DFT results

| Crystal | Symmetry | System | Functional | Bulk modulus [GPa] | experiment |
|---|---|---|---|---|---|
| tetragonal AsB₂P | P4̄m2 | - | DFT (r2SCAN) | 156 | - |
| rhombohedral Si₁₃Sn | R3 | - | DFT-PBEsol | 88 | - |
| tetragonal BiIn₆Sb₅ | P4̄m2 | - | DFT-PBE | 36 | - |
| monoclinic HfO₈Si₂Ta | C2/m | - | PBE+D3(BJ) | 63 | - |
| trigonal Cd₄S₂SeTe | P3m1 | - | PET-OMat-S (machine-learned potential) | 45 | - |
| Co3Cu | P4/mmm | - | EAM (force field) | 158 | - |
| cubic tin monocarbide | F4̄3m | lattice parameters set to TiC values | DFT (r2SCAN) | 309 | - |
| cubic calcium titanium trioxide | Pm3̄m | - | DFT-PBEsol | 189 | CaTiO3 (Pnma): bulk modulus = 176 GPa |
| NbAsO5 | Cc | - | SevenNet-l3i5 (machine-learned potential) | 45 | - |
| tetragonal AgAl₂CuSc₄ | P4/mmm | - | MACE-MPA-0 (machine-learned potential) | 71 | - |
| Sc5InN6 | C2/m | - | MACE-MPA-0 (machine-learned potential) | 187 | - |
| cubic Al₄As₃P | P4̄3m | - | r2SCAN+D3(BJ) | 83 | - |
| monoclinic CrHf₂Sb₂Ta₃ | Pm | - | SevenNet-0 (machine-learned potential) | 156 | - |
| Zn4SeTe3 | I-42m | - | Stillinger-Weber (force field) | 65 | - |
| face-centered cubic metallic rhodium | - | - | GFN1-xTB (tight binding) | 193 | bulk modulus = 270.4 GPa (298 K, isothermal) |
| wurtzite cadmium(II) telluride | P6₃mc | - | PBE+D3 | 40 | CdTe (zincblende, F-43m): bulk modulus = 44.5 GPa |
| trigonal Pb₂Se₃Sn | P3̄m1 | - | DFT-PBE | 47 | - |
| rhombohedral CdHg₄S₅ | R3m | - | Stillinger-Weber (force field) | 67 | - |
| cubic tungsten(VI) sulfide | Pm3̄m | - | DFT (r2SCAN) | 102 | - |
| trigonal AlGaIn₂O₄ | P3̄m1 | - | MACE-MPA-0 (machine-learned potential) | 131 | - |
| fcc elemental tin | - | - | GFN1-xTB (tight binding) | 188 | Sn (β, I41/amd): bulk modulus = 58.2 GPa (293 K) |
| Pb2RuNbO6 | P4/mmm | - | SevenNet-l3i5 (machine-learned potential) | 162 | - |
| NbAs | I41md | - | DFT (LDA) | 186 | bulk modulus = 180 GPa (tetragonal, high-pressure XRD) |
| rhombohedral CdGa₂O₆Zn₂ | R3m | - | SevenNet-0 (machine-learned potential) | 144 | - |